Simulation summary

compound	symmetry	case	theory	result	observed
LuNi2Sn	Fm-3m	on the lattice of LiNi2Sn	LDA	density of states within about 0.2 eV of the Fermi level 0.550 states/eV per atom; mean Fermi velocity 3.914 10⁵ m/s; largest spin moment on one atom 0.000 μB	-
γ-TiCu	P4/nmm	P = 3 GPa	LDA	density of states within about 0.2 eV of the Fermi level 0.589 states/eV per atom; mean Fermi velocity 3.914 10⁵ m/s	-
purple plague (AuAl2)	Fm-3m	at 7.5 GPa	r2SCAN	density of states within about 0.2 eV of the Fermi level 0.285 states/eV per atom; mean Fermi velocity 11.26 10⁵ m/s; Drude plasma energy (mean over directions) 7.824 eV; resistivity times mean free path, ρλ (mean over directions) 9.913 10⁻¹⁶ Ω m²	-
trigonal Ag3Ga	P-3m1	-	PBE	density of states within about 0.2 eV of the Fermi level 0.280 states/eV per atom; mean Fermi velocity 10.54 10⁵ m/s	-
cubic LiRhAl2	Fm-3m	-	rSCAN	density of states within about 0.2 eV of the Fermi level 0.350 states/eV per atom; mean Fermi velocity 8.518 10⁵ m/s	-
beta-LiAl	-	under uniaxial strain of +2% in the [110] direction	PBE+D3(BJ)	density of states within about 0.2 eV of the Fermi level 0.164 states/eV per atom; mean Fermi velocity 5.678 10⁵ m/s; energy relative to the unstrained cell 1.414 meV/atom; uniaxial stress, positive in tension 1.653 GPa	-
Mo	Im-3m	+1.5% shear strain between [110] and [001]	PBE	density of states within about 0.2 eV of the Fermi level 0.634 states/eV per atom; mean Fermi velocity 7.814 10⁵ m/s; Drude plasma energy (mean over directions) 8.575 eV; resistivity times mean free path, ρλ (mean over directions) 6.038 10⁻¹⁶ Ω m²; energy relative to the unstrained cell 1.183 meV/atom; shear stress 1.632 GPa	Mo (Im-3m): product of resistivity and mean free path 7.7 10⁻¹⁶ Ω m² (film, 295 K, by Fuchs' model, Fuchs-Sondheimer fit of resistivity against thickness); unstrained Mo (Im-3m): plasma energy 5.78 eV (from infrared Drude fit, optical)
B2 ZrRu	Pm-3m	-	LAK	density of states within about 0.2 eV of the Fermi level 0.227 states/eV per atom; mean Fermi velocity 7.057 10⁵ m/s; shear modulus (Hill average) 91.43 GPa; Young's modulus (Hill average) 233.5 GPa; elastic constant C11 347.1 GPa; elastic constant C12 88.17 GPa	-